[r2SCAN] Ba₃ScPt₂Zn₂O₃ [P4/nmm]: cell volume per atom = 20.2 A^3/atom
[r2SCAN] Be₁₁NiSe₁₂ [Fdd2], (101) surface: E_surf = 0.35 J/m2
[r2SCAN+D4] vanadium pentoxide [P4/n], (001) surface: E_surf = 0.25 J/m2
[r2SCAN+rVV10] KTmZrSe4 [P21/c]: ΔE for the lowest-energy site swap of two unlike atoms = -0.01 eV
[r2SCAN+rVV10] TbEr₃Br₆ [P2/m] (remark: 4f moments left out): net magnetic moment μ = 0.00 μB per atom
[r2SCAN] Ru2O5 [C2/c], (11-1) surface: E_vac − EF = 6.64 eV
[r2SCAN] Ba₃Si₂O₇ [P6₃/mmc]: formation energy from the elements = -3.20 eV per atom
[DD-r2SCANH with spin-orbit coupling] cesium magnesium chloride [P6₃/mmc]: calculated band gap = 8.89 eV [experiment: band gap 8.5 eV]